Simulation summary

crystal	symmetry	system	theory	remark	result	experimental value
Ti2SnCN2	P3m1	-	PBEsol	-	lattice constant a 3.095 Å; lattice constant c 7.701 Å; density 6.616 g/cm³; mean distance to the nearest neighbour 2.161 Å	-
Sr3Ru2O7	I4/mmm	-2.25% biaxial strain in the (100) plane, other dimensions held	PBE	-	theoretical band gap 0.00 eV	-
L10 FePd	-	-	PBEsol	-	volume 13.2 Å³/atom	-
WS2	-	sheet, -0.75% biaxial strain in its plane	MACE-MPA-0 (machine-learned potential)	-	lowest optical phonon at the zone centre (negative if imaginary) 265.7 cm⁻¹	-
InGaSc2N4	P3m1	P3m1 order with 40% unlike pairs	rSCAN	doubtful: it includes the strain energy of another functional's geometry	energy relative to the P3m1 order with 20% unlike pairs 3.181 meV/atom	-
PbS	-	free-standing 2D crystal	PBEsol	-	mean in-plane Young's modulus of the sheet 55.12 N/m	-
ordered Zr0.5Ti0.5FeH	Amm2	-	PBEsol	-	net magnetic moment 0.00 μB/atom	-
ScOF	R-3m	-	HSE03	-	theoretical band gap 6.00 eV	-
Ti2SiGe	C2/m	-1% biaxial strain in the (001) plane	PBEsol	doubtful	mean Fermi velocity 3.718 10⁵ m/s	-
Ge5C7	P3m1	-3% isotropic strain within the (0001) plane	GFN1-xTB (tight binding)	-	density of states within about 0.4 eV of the Fermi level 0.184 states/eV per atom; energy relative to the unstrained cell 28.46 meV/atom; mean in-plane stress, positive in tension -14.05 GPa	-
RuCo2Cu	Cm	-	LDA	-	net magnetic moment 0.73 μB/atom	-
LaY3O6	Cm	-0.8% strain applied along the [001] axis	PBEsol	-	hole mass (harmonic mean over directions) 1.010 m_e; energy relative to the unstrained cell 0.254 meV/atom; uniaxial stress, positive in tension -0.517 GPa	-
CuSbS2	Amm2	-	PBE+D3	-	volume 19.1 Å³/atom	CuSbS2 (Pnma): volume = 20.70 Å³/atom (diffraction)
Zr2Ti2NbN5	Immm	-1.5% isotropic strain within the (100) plane	MACE-MPA-0 (machine-learned potential)	-	energy relative to the unstrained cell 6.859 meV/atom; mean in-plane stress, positive in tension -6.749 GPa	-
InGa3Al2As6	P3m1	-	PBEsol	-	volume 23.6 Å³/atom	-
Ca3CTe	Pm-3m	-0.75% uniaxial strain along [001]	TPSS	-	energy relative to the unstrained cell 0.440 meV/atom; uniaxial stress, positive in tension -0.680 GPa	-
ordered In0.2Al0.8Sb	Cm	-	PET-OMat-S (machine-learned potential)	-	formation energy -0.13 eV/atom	-
ordered Sn0.75Ge0.25O2	P2	-	rSCAN	-	mean electron effective mass 0.21 m_e	-
Cs2AgYCl6	Fm-3m	-	PBEsol	-	lattice constant a 10.57 Å; density 3.802 g/cm³; mean distance to the nearest neighbour 2.839 Å; shortest distance from Cl to its first shell of neighbours 2.606 Å; longest distance from Cl to its first shell of neighbours 2.678 Å	a = 10.693 Å (elpasolite (cubic K2NaAlF6 type), powder X-ray diffraction)
ordered Sc0.75In0.25N	Cmmm	+1.2% isotropic strain within the (001) plane	HSE06	-	theoretical smallest direct gap 1.820 eV	-
ScTi6Mo	P-6m2	-	PBE	-	formation energy 0.09 eV/atom	-
Ag5Bi3Sb4	Pmm2	-	PBEsol	-	density 9.435 g/cm³; mean distance to the nearest neighbour 2.981 Å; lattice constant a 4.085 Å; lattice constant b 4.343 Å; lattice constant c 16.40 Å; mean distance from the Bi site to its first shell of neighbours 3.275 Å	-
GeSe	-	free-standing 2D crystal	HSEsol	-	theoretical smallest direct gap 1.216 eV	-
ordered W0.5Mo0.5Se2	P-6m2	-2.25% strain applied along the [0001] axis	CHGNet 0.3.0+D3(BJ) (machine-learned potential)	without LO-TO splitting	highest zone-center phonon frequency 304 cm-1	-